Simulation summary

crystal & space group & method & remark & result & expt. \\
\hline
β-Zr & Im-3m & SevenNet-0 (machine-learned potential) & - & atomic volume 23 A^3/atom & volume = 23.72 Å³/atom (diffraction) \\
Co4HfZrSi4 & Cmmm & DFT (PBEsol) & - & crystallographic density D_x 7.858 g/cc; mean NN distance 2.346 Å; lattice parameter a 5.228 Å; b 9.552 Å; lattice parameter c 5.228 Å; average distance from Hf to its 16 nearest neighbors 2.940 Å & - \\
L12 ScAl₃ & - & CHGNet 0.3.0 (machine-learned potential) & - & atomic volume 17 A^3/atom & - \\
vacancy-ordered double perovskite Rb2SnCl6 & Fm-3m & r2SCAN meta-GGA & - & atomic volume 29 A^3/atom & volume = 28.94 Å³/atom (diffraction) \\
tetragonal MoTaW₂ & P4/mmm & DFT (PBE) & without LO-TO splitting & highest-frequency Γ mode without LO–TO splitting 226 cm^-1 & - \\
cubic K₃Sb & Fm3̄m & HSE06@PBE & - & theoretical direct band gap 1.447 eV & band gap = 1.4 eV (cubic, p-type photocathode) \\
δ-WN & P-6m2 & DFT (PBEsol) & - & DOS near E_F (about ±0.2 eV) 0.489 states/eV per atom; average v_F 7.361 10⁵ m/s; directionally averaged bare plasma frequency 8.543 eV; in-plane Drude plasma frequency 8.312 eV; Drude plasma frequency for light polarized along c 8.987 eV; direction-averaged ρλ 5.183 10⁻¹⁶ Ω m² & - \\
cubic SrF₂ & Fm3̄m & vdW-DF-cx & - & atomic volume 16 A^3/atom & volume = 15.54 Å³/atom (diffraction) \\